Crystal, Symmetry, System, Theory, Computed band gap [eV], experiment
K3SSc3Se2Te3, "Cm, No. 8", under uniaxial strain of +1.6% in the [100] direction, HISS, 1.98, -
zinc-blende Si0.5Ge0.5, "F-43m, No. 216", under uniaxial strain of +0.75% in the [110] direction, DFT-PBEsol, 0.40, "Si0.5Ge0.5 (alloy, amorphous): optical gap = 1.43 eV (film, hydrogenated a-Si,Ge:H, about 50 at.% Ge, magnetron sputtered, Tauc plot)"
Zr3Au, P4/mmm, -, TPSS, 0.00, "Zr3Au (Pm-3n): band gap = 0 eV (a metal, no gap)"
Al3As5BSb, "R3m, No. 160", -, DFT-HSE06, 0.00, -